First-principles data

[G0W0@r2SCAN] FeSbO₄ (Cmmm), start: r²SCAN: r2SCAN+G0W0 band gap = 3.03 eV, minimum spin-conserving direct band gap (r2SCAN+G0W0) = 3.03 eV, spin splitting of the conduction band edge (r2SCAN+G0W0) = 0.00 eV, spin splitting ΔE_VBM (G₀W₀/r²SCAN) = 0.00 eV
[G0W0@r2SCAN] VO (Pmmn), start: r²SCAN: r2SCAN+G0W0 band gap = 2.34 eV, minimum spin-conserving direct band gap (r2SCAN+G0W0) = 2.68 eV, spin splitting of the conduction band edge (r2SCAN+G0W0) = 0.00 eV, spin splitting ΔE_VBM (G₀W₀/r²SCAN) = 0.00 eV
[G0W0@r2SCAN] SrRu₂O₆ (P-31m), start: r²SCAN: r2SCAN+G0W0 band gap = 1.61 eV, minimum spin-conserving direct band gap (r2SCAN+G0W0) = 1.75 eV, spin splitting of the conduction band edge (r2SCAN+G0W0) = 0.00 eV, spin splitting ΔE_VBM (G₀W₀/r²SCAN) = 0.00 eV [experiment: band gap = 0.4 eV (single crystal, 10 K, Ru L3 RIXS)]
[G0W0@r2SCAN] rhombohedral BiFeO₃ (R3c), start: r²SCAN: r2SCAN+G0W0 band gap = 2.85 eV, minimum spin-conserving direct band gap (r2SCAN+G0W0) = 2.91 eV, spin splitting of the conduction band edge (r2SCAN+G0W0) = 0.00 eV, spin splitting ΔE_VBM (G₀W₀/r²SCAN) = 0.00 eV
[G0W0@r2SCAN] CaMnO₃ (Pnma), start: r²SCAN: r2SCAN+G0W0 band gap = 2.27 eV, minimum spin-conserving direct band gap (r2SCAN+G0W0) = 2.28 eV, spin splitting of the conduction band edge (r2SCAN+G0W0) = 0.00 eV, spin splitting ΔE_VBM (G₀W₀/r²SCAN) = 0.00 eV [experiment: band gap = 1.55 eV (onset of optical conductivity)]
[G0W0@r2SCAN] AlMoO₄ (Cmmm), start: r²SCAN: r2SCAN+G0W0 band gap = 1.44 eV, minimum spin-conserving direct band gap (r2SCAN+G0W0) = 1.48 eV, spin splitting of the conduction band edge (r2SCAN+G0W0) = 0.00 eV, spin splitting ΔE_VBM (G₀W₀/r²SCAN) = 0.00 eV
[G0W0@r2SCAN] CuCrO2 (R-3m), start: r²SCAN: r2SCAN+G0W0 band gap = 2.67 eV, minimum spin-conserving direct band gap (r2SCAN+G0W0) = 2.92 eV, spin splitting of the conduction band edge (r2SCAN+G0W0) = 0.00 eV, spin splitting ΔE_VBM (G₀W₀/r²SCAN) = 0.00 eV [experiment: band gap = 3.2 eV]